Ti2In3 (P4/m) by r2SCAN => mean atomic volume 19.9 Å³/atom
Pd8InGa2 (Immm, No. 71) by r2SCAN => magnitude of the Ga quadrupole coupling constant 9.77 MHz, highest nuclear quadrupole resonance frequency of gallium 5.46 MHz
LiMg2ReN4 (Pmn2_1, No. 31) by r2SCAN shifted to the HSE06 gap => direct-transition absorption onset at α = 1 × 10⁴ cm⁻¹ 4.02 eV, calculated offset of the absorption onset above the band gap 0.06 eV, direct-transition absorption onset at α = 10 × 10⁴ cm⁻¹ 4.07 eV, α_direct at λ = 589 nm 0.00 per μm, theoretical maximum power conversion efficiency of a 0.5 μm thick solar cell from direct absorption 0.0 %
Ta2Ru3In (P4/mmm, No. 123) by r2SCAN => reflectance at 450 nm 54 %, reflectance at 550 nm 52 %, reflectance at 633 nm 51 %, reflectance at 650 nm 51 %
CaGa6Al2 (Immm, No. 71) by r2SCAN => Ca 3d PDOS at EF (states/eV/Ca atom) 0.22, Ga 4s PDOS at EF (states/eV/Ga atom) 0.063, Ga 4p PDOS at EF (states/eV/Ga atom) 0.22, Al 3p PDOS at EF (states/eV/Al atom) 0.12
AgGa2Al6 (C2/c, No. 15) by r2SCAN => width of the hyperbolic frequency range 0.00 eV, average interband ε₂ between 800 and 2500 nm 118
Hf2ZrNi2Pt2As4 (Pm, No. 6) by r2SCAN => plasma energy ħω_p 1.14 eV, root-mean-square Fermi velocity 1.99 ×10⁵ m/s, ρλ 79.2 ×10⁻¹⁶ Ω m², minimum plasma energy ħω_p 0.82 eV, maximum plasma energy ħω_p 1.35 eV, resistivity–mean free path product along the best axis 59.9 ×10⁻¹⁶ Ω m²
CuZn3W4O16 (P2, No. 3) by r2SCAN+U => shortest W–O bond length 1.79 Å, shortest Cu–O bond length 1.97 Å, shortest Zn–O bond length 2.03 Å
NbNi6Al (P4/mmm) by r2SCAN => mean atomic volume 11.5 Å³/atom
Cu2NiO4 (Fdd2, No. 43) by r2SCAN+U => net magnetic moment μ 0.00 μ_B/atom
Hf4Ru7Si6 (Im-3m) by r2SCAN => ε2^inter(3 eV) 19, ε2^inter(5 eV) 11
SrCrP2O7 (P2_1/c, No. 14) by r2SCAN+U => magnitude of the Cr quadrupole coupling constant 9.52 MHz, highest nuclear quadrupole resonance frequency of chromium 4.84 MHz
Li6CdIn (Amm2, No. 38) by r2SCAN => ε2^inter(0.5 eV) 73, ε2^inter(0.75 eV) 40, ε2^inter(1 eV) 44, ε2^inter(1.25 eV) 26, ε2^inter(1.5 eV) 14, ε2^inter(2 eV) 12
Ag2AsS2 (Pc, No. 7) by r2SCAN => mean atomic volume 21.5 Å³/atom; vs measured: volume = 21.05 Å³/atom (diffraction)
Ca3Mg2Cu2P4 (P-3m1) by r2SCAN shifted to the HSE06 gap => long-wavelength refractive index 2.97, ε∞ 8.80, refractive index at a wavelength of 589 nm 3.56, optical anisotropy Δn in the long-wavelength limit 0.147, birefringence at 589 nm 0.374, direct-transition absorption onset at α = 1 × 10⁴ cm⁻¹ 2.03 eV
Na3CeRh2Se6 (C2/m, No. 12) by r2SCAN => Ce 5d orbital occupancy per atom 1.9, Ce 4f orbital occupancy per atom 1.2, occupied Ce 4f band centre relative to EF -0.38 eV, Rh 4d orbital occupancy per atom 7.9, occupied Rh 4d band centre relative to EF -3.13 eV, Se 4p orbital occupancy per atom 4.6